We ran SevenNet-0 (machine-learned potential) on LaRu₂ (Fd3̄m) (fixed LaCo₂ cell) (remark: without LO-TO splitting) and found that its maximum zone-center phonon frequency (no LO-TO splitting) is 280 cm-1.
When ordered Ba₀.₅Ca₀.₅Ga₂O₄ (Imm2) (pressurized to 15 GPa) is calculated with r²SCAN (remark: without LO-TO splitting), the maximum zone-center phonon frequency (no LO-TO splitting) is 839 cm-1.
We ran HSE on WAl₅ (R32) (+3.6% [11̄00] uniaxial strain, lateral dimensions fixed) (remark: without LO-TO splitting) and found that its maximum zone-center phonon frequency (no LO-TO splitting) is 396 cm-1.
We ran N12 on indium(II) telluride-II (remark: without LO-TO splitting) and found that its maximum zone-center phonon frequency (no LO-TO splitting) is 73 cm-1.
When Mg₂Cd₃ZnTe₆ (C222) is calculated with PET-OMAD-S (machine-learned potential) (remark: without LO-TO splitting), the maximum zone-center phonon frequency (no LO-TO splitting) is 257 cm-1.
When Ba₂CaPbS₄ (P2/m) is calculated with GGA-PBEsol (remark: without LO-TO splitting), the maximum zone-center phonon frequency (no LO-TO splitting) is 242 cm-1.
When GdCuO2 (P63/mmc) (at 1.5 GPa) is calculated with r²SCAN (remark: without LO-TO splitting), the maximum zone-center phonon frequency (no LO-TO splitting) is 737 cm-1.
We ran GGA-PBEsol on Nb₅Mo₃ (P4/mmm) (-1% biaxial strain parallel to (100)) (remark: without LO-TO splitting) and found that its maximum zone-center phonon frequency (no LO-TO splitting) is 259 cm-1.
When alpha-silver gallate is calculated with PET-OMAD-S (machine-learned potential) (remark: without LO-TO splitting), the maximum zone-center phonon frequency (no LO-TO splitting) is 640 cm-1. Experimentally, it has a highest zone-centre phonon of 674 cm⁻¹ (3-layer polytype, powder, Raman).
We ran PET-OMat-S (machine-learned potential) on ordered In₀.₅Al₁.₅BP₃ (P3m1) (remark: without LO-TO splitting) and found that its maximum zone-center phonon frequency (no LO-TO splitting) is 701 cm-1.
When GdLiO₂ (R3̄m) is calculated with SevenNet-0 (machine-learned potential) (remark: without LO-TO splitting), the maximum zone-center phonon frequency (no LO-TO splitting) is 786 cm-1.
We ran rVV10 on AgHS (Aem2) (+0.75% biaxial strain parallel to (100)) (remark: without LO-TO splitting) and found that its maximum zone-center phonon frequency (no LO-TO splitting) is 2400 cm-1.
When NaRb₂TeF (P4/mmm) is calculated with SevenNet-l3i5 (machine-learned potential) (remark: without LO-TO splitting), the maximum zone-center phonon frequency (no LO-TO splitting) is 194 cm-1.
We ran r²SCAN on Cu₂NiSiO₄ (P2/m) (remark: without LO-TO splitting) and found that its maximum zone-center phonon frequency (no LO-TO splitting) is 796 cm-1.
When BeZn₃Te₄ (R3m) is calculated with GGA-PBEsol (remark: without LO-TO splitting), the maximum zone-center phonon frequency (no LO-TO splitting) is 467 cm-1.
We ran GGA-PBEsol on CdAsO₂Cl (P2₁/m) (remark: without LO-TO splitting) and found that its maximum zone-center phonon frequency (no LO-TO splitting) is 642 cm-1.
When CaY₂Pt₂Au (I4mm) is calculated with MACE-MPA-0 (machine-learned potential) (remark: without LO-TO splitting), the maximum zone-center phonon frequency (no LO-TO splitting) is 189 cm-1.
We ran HISS on VNi₂Si₃ (P4̄m2) (remark: without LO-TO splitting) and found that its maximum zone-center phonon frequency (no LO-TO splitting) is 403 cm-1.
We ran HSE on WC-type molybdenum monophosphide (under +4.5% shear between [0001] and [112̄0]) (remark: without LO-TO splitting) and found that its maximum zone-center phonon frequency (no LO-TO splitting) is 462 cm-1. When unstrained MoP (P-6m2) is measured, the highest zone-centre phonon is 409 cm⁻¹ (single crystal, Raman at room temperature).
We ran PET-OMat-S+D3(BJ) (machine-learned potential) on MgZnAsI (R3̄m) (remark: without LO-TO splitting) and found that its maximum zone-center phonon frequency (no LO-TO splitting) is 288 cm-1.
We ran GGA-PBEsol on Sr₂CdO₃ (Imm2) (+1.6% biaxial strain parallel to (001)) (remark: without LO-TO splitting) and found that its maximum zone-center phonon frequency (no LO-TO splitting) is 460 cm-1.
When L12 Ni₃Co (Pm3̄m) is calculated with r²SCAN (remark: without LO-TO splitting), the maximum zone-center phonon frequency (no LO-TO splitting) is 292 cm-1.
We ran LDA on Sn₇Sb (I4̄2m) (remark: without LO-TO splitting) and found that its maximum zone-center phonon frequency (no LO-TO splitting) is 136 cm-1.
We ran HSE06+D3(BJ) on Ti2GeAsTe2 (P-4m2) (remark: without LO-TO splitting) and found that its maximum zone-center phonon frequency (no LO-TO splitting) is 318 cm-1.
We ran HSE on MnGa (P2₁3) (pressurized to 10 GPa) (remark: without LO-TO splitting) and found that its maximum zone-center phonon frequency (no LO-TO splitting) is 258 cm-1.
When Ti₆O (P3̄1m) (+3.6% [0001] uniaxial strain, lateral dimensions fixed) is calculated with HSE (remark: without LO-TO splitting), the maximum zone-center phonon frequency (no LO-TO splitting) is 473 cm-1.
When Mo₂NiGa (F4̄3m) is calculated with LDA (remark: without LO-TO splitting), the maximum zone-center phonon frequency (no LO-TO splitting) is 235 cm-1.
We ran r²SCAN on Sr₂CdS₃ (Immm) (remark: without LO-TO splitting) and found that its maximum zone-center phonon frequency (no LO-TO splitting) is 259 cm-1.
We ran HSE on LuScIn₂N₄ (Cmmm) (remark: without LO-TO splitting) and found that its maximum zone-center phonon frequency (no LO-TO splitting) is 614 cm-1.
We ran PET-OMat-S (machine-learned potential) on Sr₂Cu₂In (Immm) (remark: without LO-TO splitting) and found that its maximum zone-center phonon frequency (no LO-TO splitting) is 123 cm-1.
When ZnNi₂Ga (P4/mmm) is calculated with r²SCAN (remark: without LO-TO splitting), the maximum zone-center phonon frequency (no LO-TO splitting) is 264 cm-1.
We ran GGA-PBEsol on LaZrSbO6 (P312) (remark: without LO-TO splitting) and found that its maximum zone-center phonon frequency (no LO-TO splitting) is 635 cm-1.